Calculated properties

Task: estimate the PW91 result for Ca3Ag (Pm-3m).
Answer: formation energy -0.06 eV per atom

Q: What does PBE+D3(BJ) give for a two-dimensional crystal of α-zirconium nitride bromide (layer number N = 1)?
A: The ionization potential is 6.41 eV.

Task: estimate the PBE result for neutral Ta on the Co site in cubic ordered Ta0.5Nb0.5Co2 (No. 216) (24-atom simulation cell).
Answer: density of states within about 0.4 eV of the Fermi level 1.401 states/eV per atom and largest spin moment on one atom 0.002 μB

Task: estimate the PBE result for an In atom occupying a Sn lattice site in rhombohedral AgSnSe2 (silver tin diselenide) (No. 166) (substituted fraction x = 1/7).
Answer: density of states within about 0.4 eV of the Fermi level 0.275 states/eV per atom

Task: estimate the LDA result for a Pb atom occupying an In lattice site in hexagonal ordered In0.5Ga0.5Te (No. 187) (substituted fraction x = 1/8) (remark: doubtful: the moment doesn't fit the electron count, so bands are partly filled on this k-mesh).
Answer: calculated gap between filled and empty levels 0.000 eV

Task: estimate the PET-OMAD-S (machine-learned potential) result for L12 LaPb3 (No. 221).
Answer: volume 29.5 Å³ per atom
In experiments on it, the volume is 30.16 Å³/atom (diffraction).

Q: What does PBE give for a tetragonal ordered PbS0.5Se0.5(110) slab (No. 99) (d_slab = 18.4 Å)?
A: The surface energy is 0.17 J/m².

Task: estimate the PET-OMat-S (machine-learned potential) result for monoclinic Ag-Cu-Al compound AgCu2Al3 (No. 5).
Answer: shear modulus (Hill average) 28.93 GPa, Young's modulus (Hill average) 79.17 GPa, Poisson's ratio (Hill average) 0.368, longitudinal speed of sound in a polycrystal 4.828 km/s, transverse speed of sound in a polycrystal 2.203 km/s and elastic Debye temperature 302.0 K

Task: estimate the LDA result for a body-centered cubic strontium(001) slab (d_slab = 7.0 Å) (remark: doubtful).
Answer: work function 2.67 eV
As measured, Sr (Fm-3m) has a work function of 2.74 eV (approximate, photoelectric threshold).

Q: What does PBEsol give for tetragonal HgZnSnS4 (mercury zinc tin sulfide) (No. 82)?
A: The volume is 23.8 Å³ per atom.

Task: estimate the PBE result for a neutral H interstitial in B20 PtAl (P213) (32-atom cell).
Answer: largest shift of a host atom 0.073 Å

Q: What does PBEsol give for the (11-20) surface of Si2CGe (P3m1) (3.4 Å film)?
A: The surface energy is 0.51 J/m².

Task: estimate the PBEsol result for orthorhombic In3PSb2 (No. 44).
Answer: shear modulus (Hill average) 24.10 GPa, Young's modulus (Hill average) 62.34 GPa, Poisson's ratio (Hill average) 0.293, Vickers hardness (empirical estimate) 3.639 GPa, longitudinal speed of sound in a polycrystal 3.861 km/s and transverse speed of sound in a polycrystal 2.087 km/s

Q: What does PBE give for the (110) face of tetragonal RuCoSi2 (ruthenium cobalt silicide) (No. 123) (d_slab = 4.1 Å)?
A: The mean distance to the nearest neighbour is 2.386 Å, the distance between the film's outermost nuclei is 2.035 Å and the shortest distance between two atoms is 2.350 Å.

Task: estimate the PBE result for the (10-10) surface of Nb2CO (R-3m) (5.5 Å film).
Answer: density of states within about 0.2 eV of the Fermi level 0.496 states/eV per atom

Task: estimate the PBEsol result for diamond cubic elemental silicon.
Answer: bulk modulus 94 GPa
When it is measured, the bulk modulus is 100 GPa (single crystal, 298 K, from single-crystal elastic constants).

Task: estimate the HSE06@PBE result for a neutral S monovacancy (site 4 of 6) in trigonal Cd5ZnS6 (cadmium zinc sulfide) (No. 156) (48-atom simulation cell).
Answer: calculated widest gap near the Fermi level 1.602 eV and calculated gap between filled and empty levels 1.602 eV

Task: estimate the vdW-DF-C09 result for a brannerite cadmium metavanadate(010) slab (d_slab = 7.1 Å).
Answer: ionization potential 7.02 eV

Task: estimate the PBEsol result for Mn2ZrTiO6 (R3).
Answer: largest spin moment on one atom 3.970 μB

Task: estimate the PBE result for a rhombohedral Cd3Hg2S4Se(11-20) slab (No. 160) (d_slab = 4.2 Å).
Answer: ionization potential 5.77 eV

Q: What does PBEsol give for the (11-20) surface of InGa3C3 (P-6m2) (5.2 Å film)?
A: The density of states within about 0.2 eV of the Fermi level is 0.431 states/eV per atom.

Q: What does MACE-MPA-0 (machine-learned potential) give for rhombohedral Zr3WMo2N6 (zirconium tungsten molybdenum nitride) (No. 146)?
A: The elastic constant C11 is 296.2 GPa, the elastic constant C12 is 302.3 GPa, the elastic constant C13 is 236.6 GPa, the elastic constant C33 is 555.5 GPa and the elastic constant C44 is 102.3 GPa.

Q: What does PBEsol give for a cubic Ta-Cu compound Ta3Cu(111) slab (No. 221) (d_slab = 9.3 Å)?
A: The surface energy is 2.53 J/m².

Task: estimate the PBE+D3(BJ) result for a S atom occupying a N lattice site in rhombohedral MgGeN2 (magnesium germanium nitride) (No. 166) (substituted fraction x = 1/14) (remark: doubtful: it includes the strain energy of another functional's geometry).
Answer: substitution energy 2.61 eV